GaAl6N7 [R3m, no. 160], under biaxial strain of +1% in the (0001) plane
functional: GGA-PBEsol
cell volume per atom: 10.8 Å³/atom

CdInTeSe [P4/mmm, no. 123], +3% [110] uniaxial strain
functional: PBE+D4
cell volume per atom: 26.8 Å³/atom

hafnium carbide (HfC) [P63mc, no. 186]
functional: GGA-PBEsol
cell volume per atom: 14.2 Å³/atom

Al5PAs2Sb2 [Imm2, no. 44]
functional: SevenNet-l3i5 (machine-learned potential)
remark: without LO-TO splitting
highest Γ-point phonon frequency: 387 cm⁻¹

GdCo3Si2 [Imma, no. 74]
functional: PBE+U
lattice constant a: 6.872 Å
b lattice parameter: 9.119 Å
unit-cell parameter c: 5.273 Å

LaAg [Pm-3m, no. 221]
functional: r²SCAN
elastic stiffness coefficient c44: 22.47 GPa
Poisson's ratio ν_H in the Hill approximation: 0.361
v_L (polycrystal): 3.241 km s⁻¹
isotropic aggregate V_S: 1.512 km s⁻¹
θ_D from elastic constants: 167.5 K
observed: C44 = 20.9 GPa (270 K, elastic constant measurement), Debye temperature = 125 K (cubic, calorimetric)

Cu2SeTe [P-6m2, no. 187], -0.8% [0001] uniaxial strain
functional: GGA-PBE
cell volume per atom: 19.0 Å³/atom

zinc-blende indium phosphide [F-43m, no. 216]
functional: GGA-PBE
cell volume per atom: 26.5 Å³/atom
observed: volume = 25.41 Å³/atom (diffraction)